When Ta2ZrSi6 in C222 is calculated with MACE-MPA-0 (machine-learned potential) (remark: without LO-TO splitting), the highest Γ-point phonon frequency is 380 1/cm.
When Mg2Sn2SiO8 in C2/m is calculated with DFT (PBE), the CBM effective mass is 0.32 m0.
When AgPt2AsO4 in Immm is calculated with MACE-MPA-0 (machine-learned potential) (remark: doubtful: it relaxed to a cell whose proportions differ from the given one's by over 8%), the atomic volume is 12.6 Å^3/atom.
We ran DFT (PBE) on In2GaAlS6 in Cm (remark: doubtful: it includes the strain energy of another functional's geometry) and found that its formation energy from the elements is -0.60 eV atom⁻¹.
We ran DFT (PBEsol) on Hg5Se2Te3 in R3m and found that its formation energy from the elements is -0.15 eV atom⁻¹.
When Ta2Si3Ge in Amm2 is calculated with PET-OMAD-S (machine-learned potential), the incompressibility is 168 GPa.
We ran SevenNet-0 (machine-learned potential) on SbGaN2 in P3m1 and found that its frequency of the lowest Γ-point optical mode (negative values denote imaginary frequencies) is 56.36 1/cm.
We ran PBE+D3(BJ) on GaB3N2Sb2 in Cm and found that its atomic volume is 14.9 Å^3/atom.
We ran rev-vdW-DF2 on SnCdSeTe in Pmn21 (on the lattice of SnGeSeTe) and found that its density of electronic states g(E) within roughly 0.2 eV on either side of the Fermi level is 0.265 states/eV per atom.
In experiments on unstrained TiSe2 (P-3m1), the volume is 21.80 Å³/atom (diffraction). We ran vdW-DF-cx on 1T-titanium(IV) selenide (under biaxial strain of -1% in the (0001) plane) and found that its atomic volume is 21.3 Å^3/atom.
When In3GaTe4 in I422 (+0.75% biaxial strain in the (001) plane) is calculated with PET-MAD-S 1.6 (machine-learned potential), the atomic volume is 32.5 Å^3/atom.
We ran MS2 on Ni3AgCu2Bi2 in Pmm2 and found that its density of electronic states g(E) within roughly 0.2 eV on either side of the Fermi level is 0.606 states/eV per atom.
Measurements on unstrained PbTiO3 (P4mm) find a volume of 12.66 Å³/atom (90 K, diffraction). When tetragonal lead titanium oxide in P4mm (under biaxial strain of -3% in the (001) plane) is calculated with DFT-LDA, the atomic volume is 12.5 Å^3/atom.
Experimentally, unstrained KMnP (P4/nmm) has an ordered moment of 3.96 μB (powder, for Mn, 12 K, neutron diffraction). When KMnP in P4/nmm (+3% biaxial strain in the (001) plane, other dimensions held) is calculated with DFT (PBE) (remark: not the ground state), the density of electronic states g(E) within roughly 0.2 eV on either side of the Fermi level is 0.859 states/eV per atom, the spin polarization near the Fermi level is -55.19 %, the largest on-site spin moment is 1.699 Bohr magnetons, the total energy per atom referenced to zero strain is 10.90 meV atom⁻¹ and the average in-plane stress (tensile positive) is 2.170 GPa.
We ran optB88-vdW on Ge2Si5C5 in P3m1 (1 GPa) and found that its density of electronic states g(E) within roughly 0.4 eV on either side of the Fermi level is 0.213 states/eV per atom.
We ran PET-OMat-S+D3(BJ) (machine-learned potential) on InGa3Se3S in P3m1 (uniaxial [0001] strain of +0.5%) and found that its atomic volume is 25.1 Å^3/atom.
We ran Stillinger-Weber (force field) on HgZnSe2 in P3m1 and found that its VRH shear modulus G is 22.49 GPa, its Hill-averaged Young's modulus is 59.86 GPa, its elastic stiffness c11 is 100.4 GPa, its elastic stiffness c12 is 47.18 GPa, its elastic stiffness c13 is 38.56 GPa and its elastic stiffness c33 is 84.43 GPa.
We ran PET-OMAD-S (machine-learned potential) on MgCdSTe in P3m1 (+3% biaxial strain parallel to (0001), zero out-of-plane strain) and found that its frequency of the lowest Γ-point optical mode (negative values denote imaginary frequencies) is 42.27 1/cm.
We ran MACE-MPA-0 (machine-learned potential) on Ga6N5P in Cm (+1.5% biaxial strain in the (001) plane) and found that its atomic volume is 13.3 Å^3/atom.
When gamma-GaSe in R3m is calculated with PET-OMAD-S+D3(BJ) (machine-learned potential), the VRH shear modulus G is 23.09 GPa, the Hill-averaged Young's modulus is 57.82 GPa, the elastic stiffness c11 is 97.79 GPa, the elastic stiffness c12 is 29.78 GPa, the elastic stiffness c13 is 14.84 GPa and the elastic stiffness c33 is 54.29 GPa.
Measurements on unstrained SiC (P3m1) find a volume of 10.35 Å³/atom (diffraction). When 14H-SiC in P3m1 (-3% biaxial strain in the (10-10) plane) is calculated with DFT (PBEsol), the atomic volume is 9.9 Å^3/atom.
We ran DFT (PBE) on PbFeCO2 in P4/mmm and found that its atomic volume is 12.1 Å^3/atom.
When MnSnBi in Fmmm (under biaxial strain of -2.25% in the (010) plane) is calculated with DFT (PBE), the distance from Mn to its farthest first-shell neighbor is 2.964 Å and the perpendicular strain ε⊥ along the (010) normal is 1.770 %.
We ran MACE-MPA-0 (machine-learned potential) on FeNiB in Fmmm (+3% uniaxial deformation along [001], cell otherwise fixed) and found that its total energy per atom referenced to zero strain is 8.829 meV atom⁻¹ and its uniaxial normal stress (compression negative) is 9.796 GPa.